Computed values

Calculations on the (010) surface of Al2B2As3Sb [Cm] (5.6 Å film) with PBEsol+D3(BJ) yield a vacuum work function of 5.05 eV.
Calculations on a nanosheet of TaSnS₃Se [Pm, no. 6] (1 ML) with DFT (PBE) yield a vacuum work function of 5.38 eV.
Calculations on a (001)-oriented ZrTa₂C₃ surface [Immm, no. 71] (19.3 Å thick film) with DFT (PBE) yield a vacuum work function of 4.26 eV.
Calculations on a (100)-oriented PtNiAl₂ surface [P2₁, no. 4] (14.2 Å thick film) with DFT (PBE) yield a vacuum work function of 4.46 eV.
With DFT (PBEsol), we obtain for a (110)-oriented ordered CdS₀.₅Se₀.₅ surface [P4/mmm, no. 123] (8.3 Å thick film) a vacuum work function of 5.08 eV.
With DFT (PBE), we obtain for the (11-20) face of niccolite (nickel arsenide) (3.6 Å thick film) a vacuum work function of 4.62 eV.
With DFT-LDA, we obtain for a (100)-oriented orthorhombic nickel germanide surface [Pnma, no. 62] (8.1 Å thick film) a vacuum work function of 4.65 eV.
With r2SCAN meta-GGA, we obtain for a (100)-oriented PtAuSn₈ surface [C222, no. 21] (6.4 Å thick film) (remark: doubtful: the cells may differ in a second way, such as a distortion that only some of them made, so their differences needn't come from the stated change) a vacuum work function of 4.06 eV.
Calculations on a (11-20)-oriented TaMoCN surface [P-6m2, no. 187] (7.2 Å thick film) with DFT (PBEsol) yield a vacuum work function of 3.77 eV.
In experiments on the (001) surface of TaC (Fm-3m), the work function is 4.3 eV ((001) face, experiment quoted from Aizawa). With RPBE, we obtain for a (001)-oriented rock-salt tantalum monocarbide surface (4.5 Å thick film) a vacuum work function of 3.08 eV.
With PBE+D3(BJ), we obtain for a nanosheet of ScPd₅I₂ [I4/mmm, no. 139] (2 ML) a vacuum work function of 4.47 eV.
With DFT (PBEsol), we obtain for a (110)-oriented half-Heusler hafnium nickel tin surface [F-43m, no. 216] (10.8 Å thick film) a vacuum work function of 4.32 eV.